Calculated properties

| crystal | space group | case | theory | result | experiment |
|---|---|---|---|---|---|
| SrAuAs | I41md | (110) surface, 6.2 Å film | r²SCAN | average nearest-neighbor distance 2.695 Å; film thickness (nucleus to nucleus) 4.972 Å; minimum nearest-neighbour distance 2.451 Å | - |
| VW3CN3 | P3m1 | neutral Vac_{C} defect, 32-atom supercell | r²SCAN | average outward breathing displacement of the defect's nearest neighbours 0.017 Å; maximum host-atom displacement 0.103 Å | - |
| CdHgSSe | P3m1 | neutral V_{Se} defect (site 2 of 3), 36-atom supercell | sX-LDA | calculated largest spacing between adjacent energy levels near the Fermi level 0.794 eV; calculated E_gap (HOMO-LUMO) 0.794 eV | - |
| α-sodium vanadium trioxide | - | - | PBEsol | volume 14.1 Å³ per atom | NaVO3 (Cc): volume 13.74 Å³/atom (diffraction) |